Simulation summary

1. AlB4N5 [R3m], (10-10) in-plane biaxial strain of +1%: GFN1-xTB (tight binding) hole effective mass (harmonic mean over directions) 2.749 m_e, strain energy 2.896 meV atom⁻¹, ⟨σ∥⟩ (tension positive) 6.578 GPa
2. rhombohedral BaTiO3, (0001) in-plane biaxial strain of -3%: WC calculated band gap 1.99 eV [measured: unstrained BaTiO3 (perovskite): band gap = 3.4 eV (thermal gap (electron-hole ionisation enthalpy), extrapolated to 0 K)]
3. AgAu3O2 [R-3m]: PBE+U+D3(BJ) hole effective mass (harmonic mean over directions) 0.344 m_e, G_VRH 8.36 GPa, Young's modulus (Voigt–Reuss–Hill average) 24.15 GPa, c11 89.14 GPa, c12 58.86 GPa
4. Ag2TaNbO6 [R3]: GGA-PBE electron band mass 0.61 m_e
5. Cr6InP4 [P-6m2]: GGA-PBE magnetic moment per atom 0.17 μB per atom
6. NiPd [P-3m1], -0.75% uniaxial strain along [1-100]: PET-OMat-S (machine-learned potential) strain energy 0.384 meV atom⁻¹, uniaxial stress (tension positive) -1.205 GPa
7. WS2, two-dimensional crystal, +2% in-plane biaxial strain: HSE electron affinity 4.36 eV
8. In2VCS [P-6m2]: GGA-PBE DOS within ~0.2 eV of EF 0.640 states/eV per atom, spin polarization near the Fermi level 51.09 %, largest local spin magnetic moment μ_spin 0.793 μ_B
9. ZnSnP2 [Fdd2], I-42d order: PW91 calculated band gap 1.00 eV [measured: ZnSnP2 (chalcopyrite, I-42d): band gap = 1.45 eV]
10. TaP [I41md], -1.6% uniaxial strain along [100]: PET-OMAD-S (machine-learned potential) (remark: without LO-TO splitting) ω_max(Γ) 396 cm⁻¹ [measured: unstrained TaP (I41md): highest zone-centre phonon = 411 cm⁻¹ (single crystal, Raman at room temperature)]
11. HfSi3O8 [R3m]: GGA-PBE volume per atom 20.0 A^3/atom
12. Ti2PdZn [P4/mmm]: MACE-MPA-0 (machine-learned potential) E_f -0.34 eV per atom
13. InAlP2 [P-4m2], +1.6% biaxial strain in the (001) plane, other dimensions held: r²SCAN (remark: without LO-TO splitting) ω_max(Γ) 392 cm⁻¹
14. Ag3Cu3Sn2 [Pm]: PBE+D3(BJ) DOS within ~0.2 eV of EF 0.258 states/eV per atom
15. GeZrO3 [I4/m], at 0.5 gigapascals: GGA-PBEsol hole effective mass (harmonic mean over directions) 1.470 m_e
16. MoCoAl2 [P4/mmm]: GGA-PBE average Fermi velocity 3.925 10⁵ m/s
17. ScTaO4 [P-4m2]: DFT-LDA volume per atom 10.0 A^3/atom
18. SrNi2As2 [P4/nmm]: GGA-PBEsol volume per atom 16.8 A^3/atom
19. ZrSi3Ge4 [P3m1]: GGA-PBEsol E_f 0.21 eV per atom
20. Mg3SnZr2O9 [Cmmm], at 12 GPa: r²SCAN (remark: doubtful) hole effective mass (harmonic mean over directions) 1.431 m_e
21. In3Ga3N4Sb2 [Cm], -1.5% biaxial strain in the (100) plane: GGA-PBEsol distance from In to its farthest first-shell neighbor 2.210 Å, lattice strain perpendicular to the (100) planes 1.235 %
22. SnGeS4, two-dimensional crystal: GGA-PBE mean nearest-neighbor separation 2.474 Å, vertical height h between the lowest and highest atoms 2.908 Å, unit cell dimension a 3.571 Å, length of lattice vector b 6.200 Å, mean bond length between the S site and its 3 nearest neighbours 2.516 Å
23. Cr2VAs2I2 [C2/m], (001) in-plane biaxial strain of +1%: GGA-PBEsol unit cell dimension a 13.60 Å, length of lattice vector b 3.839 Å, length of lattice vector c 6.737 Å, mass density 5.863 g/cm³, mean nearest-neighbor separation 2.553 Å, minimum first-shell distance around As 2.450 Å
24. CdSiN2 [P-6m2]: SevenNet-0 (machine-learned potential) volume per atom 13.1 A^3/atom
25. HfWCSi [R3m]: SevenNet-l3i5 (machine-learned potential) E_f -0.46 eV per atom
26. Nb [Im-3m]: GGA-PBEsol DOS within ~0.2 eV of EF 1.552 states/eV per atom, average Fermi velocity 5.507 10⁵ m/s
27. Ga5AlN6 [Cm], (100) in-plane biaxial strain of +1.5%: GGA-PBE volume per atom 11.8 A^3/atom
28. Ag2InSn [P3m1], (0001) in-plane biaxial strain of +1%: r²SCAN (remark: doubtful) DOS within ~0.2 eV of EF 0.320 states/eV per atom
29. WAl [P4/mmm]: GGA-PBE DOS within ~0.2 eV of EF 0.569 states/eV per atom, average Fermi velocity 7.409 10⁵ m/s
30. orthorhombic GeSe: PBE0@PBE calculated smallest direct gap 2.052 eV [measured: smallest direct gap = 1.15 eV (single crystal, room-temperature absorption)]
31. NbSnS4 [Cmmm]: GGA-PBEsol volume per atom 21.7 A^3/atom
32. SnSc2Te4, two-dimensional crystal: GGA-PBEsol IP 5.04 eV